Crystal & Symmetry & Case & Theory & Remark & Calculated electronic band gap [eV] & experiment \\
\hline
tetragonal Ru5FeSi4 & P4/mmm, No. 123 & - & AM05 & not the ground state & 0.0 & - \\
CrB-type NbB & - & -2% [100] uniaxial strain & PBEsol & - & 0.0 & unstrained NbB (Cmcm): band gap 0 eV (a metal, no gap) \\
trigonal VTiHfS6 & P312, No. 149 & - & rev-vdW-DF2 & - & 0.0 & - \\
monoclinic Zr2Hf3N4 & C2/m, No. 12 & (001) in-plane biaxial strain of +2.4% & r2SCAN & - & 0.0 & - \\
CdGaBiTe & R3m & - & HSE03 & - & 0.0 & - \\
hexagonal SnGaFeZr6 & P-6, No. 174 & (0001) in-plane biaxial strain of -1% & PBEsol & - & 0.0 & - \\
trigonal WSnS2Se2 & P-3m1, No. 164 & - & HSE06 & - & 0.0 & - \\
triclinic Pb2AgCu3S4Se2 & P1, No. 1 & with the lattice vectors of Cu3AgSn2S4Se2 & HSE06 & - & 0.0 & - \\
rhombohedral Al2In5N3P4 & R3m, No. 160 & with the lattice vectors of In5Al2N3As4 & r2SCAN & - & 0.0 & - \\
tetragonal CuWBa2O6 & I4/mmm, No. 139 & (001) in-plane biaxial strain of +2% & WC & doubtful: the run may have ended in a false, metastable or unconverged electronic or spin state & 0.0 & - \\
2H-TaS2 & - & (0001) in-plane biaxial strain of +0.5% & HSE06+D3(BJ) & - & 0.0 & - \\
cubic SnV6Sb & Pm-3, No. 200 & - & HISS & - & 0.0 & - \\
orthorhombic Sr3C & Cmme, No. 67 & - & HISS & - & 0.0 & - \\
rhombohedral ordered In0.4Al0.6P & R3m, No. 160 & (0001) in-plane biaxial strain of -1% & TPSS & - & 1.1 & - \\
orthorhombic AgMg2F5 & Cmcm, No. 63 & +2% biaxial strain parallel to (001), zero out-of-plane strain & r2SCAN+D4 & - & 2.8 & - \\
tetragonal Al3Ni2 & I4/mmm, No. 139 & +1.2% [100] uniaxial strain & AM05 & - & 0.0 & - \\
cubic SnAu2Lu & Fm-3m, No. 225 & - & PBEsol & - & 0.0 & - \\
Sr6FeCoC8 & P-1 & - & PBEsol & - & 0.0 & - \\
Sn3Se4Te2 & P-6m2 & - & HSE06+D3(BJ) & - & 0.0 & - \\
hexagonal AlRu9 & P-6m2, No. 187 & with the lattice vectors of Ru9Co & PBEsol & - & 0.0 & - \\
rhombohedral LiBrF6 & R-3m, No. 166 & - & HSE06 & - & 5.1 & - \\
hexagonal CuAu5 & P-62m, No. 189 & - & OFR2 & - & 0.0 & - \\
MoH3F3 & R3m & at 12 GPa & rMS-RPBEl & - & 3.1 & - \\
cubic W5Nb3 & Im-3m, No. 229 & (001) in-plane biaxial strain of -1.2% & PBEsol & - & 0.0 & - \\